First-principles data

At the DFT (PBEsol) level, Cd substituting for Sc in a sheet of ScBiSb2Se6 (1 in 4) (remark: doubtful) shows an E_vac − E_F of 5.8 eV. According to DFT (PBEsol), GeSiO4 (space group Pmn2_1) has a calculated electronic band gap of 3.3 eV. At the PW91 level, a (11-20) slab of WC-type NbN (space group P-6m2) (5.9 Å thick) shows a DOS within ~0.2 eV of E_F of 0.618 states/eV per atom. At the DFT-LDA level, an atomically thin sheet of Ga2AlLi3S6 (space group C2) (3L) shows an IP of 6.8 eV. According to r2SCAN meta-GGA, rock-salt NbC (space group Fm-3m) (remark: doubtful: it includes the strain energy of another functional's geometry) has a ΔH_f of -0.7 eV/atom. Experimentally, NbC (Fm-3m) has a formation enthalpy of -138.9 kJ/mol, or -0.7198 eV/atom (298 K). At the WC level, a (010) slab of GaIn2PAs2 (space group Cm) (4.2 Å thick) shows a calculated minimum direct band gap of 1.737 eV. According to WC, a (111) slab of cubic CdF2 (12.5 Å thick) (remark: doubtful: it includes the strain energy of another functional's geometry) has a γ_surf of 0.5 J m⁻². At the PET-MAD-S 1.6+D3(BJ) (machine-learned potential) level, Ga3InSe4 (space group Cm) shows a mean atomic volume of 26 A^3/atom. At the HSE06 hybrid DFT level, a (100) slab of SiGe (space group Pnma) (H-terminated 13.1 Å slab) shows an IP of 4.7 eV. At the PBE+D3(BJ) level, CuZnCl4 (space group P-4m2) shows a lattice parameter a of 3.640 angstrom and a cell parameter along the c axis of 10.58 angstrom. At the rev-vdW-DF2 level, a sheet of C (space group R-3m) (5 layers) shows a cleavage energy E_cl of 0.4 J m⁻². At the DFT (PBEsol) level, β-NaFeO2-type GaLiS2 shows a mean atomic volume of 20 A^3/atom. Experimentally, it has a volume of 20.01 Å³/atom (diffraction). According to PBE+D3(BJ), a Zn-on-Al substitution in wurtzite AlAs (space group P6_3mc) (1 of 18 replaced) has a calculated largest energy gap near the Fermi level of 1.688 eV and a calculated occupied-unoccupied gap of 0.000 eV. In experiments on undoped AlAs (zincblende, F-43m), the band gap is 2.15 eV (298 K). At the rev-vdW-DF2 level, a Ti-on-Sb substitution (site 1 of 2) in trigonal GeSb4Te7 (x_Ti = 25%) shows a calculated occupied-unoccupied gap of 0.000 eV. At the DFT (PBE) level, Ta3SiGe4 (space group P-43m) shows a mean atomic volume of 25 A^3/atom. According to DFT (PBE), MgBaNa2PNO8 (space group P3) has a ρ_calc of 3.688 g/cc, a mean distance to the closest neighbouring atom of 1.734 angstrom, a lattice parameter a of 5.206 angstrom, a cell parameter along the c axis of 7.300 angstrom, a P–neighbour distance averaged over the 4 closest atoms of 1.550 angstrom and a N–neighbour distance averaged over the 4 closest atoms of 1.406 angstrom. At the DFT (PBE) level, SrBa4 (space group I4/m) (remark: without LO-TO splitting) shows a highest Γ-point phonon frequency of 96 cm-1. According to SevenNet-0 (machine-learned potential), Tl2Ag2AsCl (space group Pmn2_1) has a Voigt–Reuss–Hill shear modulus of 5.12 GPa, a Hill-averaged Young's modulus of 14.33 GPa, a Poisson's ratio (Voigt–Reuss–Hill average) of 0.401, a v_L (polycrystal) of 2.087 km/s, an aggregate shear-wave velocity V_S of 0.848 km/s and an elastic-constant Debye temperature T_D of 93.48 K. According to HSE06@PBE, ZnHgCdTe3 (space group Imm2) has a calculated electronic band gap of 1.0 eV. At the DFT (PBE) level, Li6AsPO8 (space group Pm) shows a ρ_calc of 2.755 g/cc, a mean distance to the closest neighbouring atom of 1.761 angstrom, a lattice parameter a of 4.956 angstrom, a b lattice parameter of 6.253 angstrom, a cell parameter along the c axis of 5.359 angstrom and a β (conventional cell) of 90.19 degrees. According to r2SCAN+rVV10, a Mn-on-Si substitution (site 4 of 6) in Si6Ge5Sn (space group P3m1) (1 of 18 replaced) has a calculated occupied-unoccupied gap of 0.034 eV. According to DFT (PBEsol), Zn2MgCd3S4Se2 (space group P3m1) has a mean atomic volume of 24 A^3/atom. At the HSE06@PBE level, a (11-20) slab of YLaO3 (space group P3m1) (7.6 Å thick) shows an IP of 5.3 eV. At the WC level, a (100) slab of Pd3Pt2 (space group C2/m) (8.1 Å thick) (remark: doubtful: it includes the strain energy of another functional's geometry) shows a γ_surf of 2.0 J m⁻². According to SevenNet-l3i5 (machine-learned potential), Ga3AlSc4O12 (space group R3) has a ΔH_f of -2.8 eV/atom. According to DFT (PBEsol), HfCo2Si2 (space group I4/mmm) has a ΔH_f of -0.8 eV/atom. According to r2SCAN meta-GGA, the neutral Sc vacancy in AlScO3 (space group R-3) (40-atom supercell) has a total spin magnetic moment of the cell of 3 μ_B and a maximum local spin moment of 0.449 μ_B. At the r2SCAN meta-GGA level, an atomically thin sheet of AlTe shows an IP of 5.0 eV. At the PBE0@PBE level, a (010) slab of SnMg2O4 (space group Pbam) (9.8 Å thick) shows an electron affinity χ of 2.9 eV. According to r2SCAN meta-GGA, a (110) slab of cubic BN (5.1 Å thick) has a calculated minimum direct band gap of 3.979 eV. In the lab, BN (hexagonal (layered), P63/mmc) shows a smallest direct gap of 6.42 eV (film, 300 K, photocurrent excitation spectroscopy). At the DFT (PBEsol) level, a (100) slab of WNbSi4 (space group C2/m) (16.1 Å thick) shows a DOS within ~0.2 eV of E_F of 0.451 states/eV per atom. At the DFT (PBE) level, a (100) slab of GaRu2P (space group P2_1) (4.7 Å thick) (remark: doubtful: it includes the strain energy of another functional's geometry) shows a γ_surf of 1.8 J m⁻².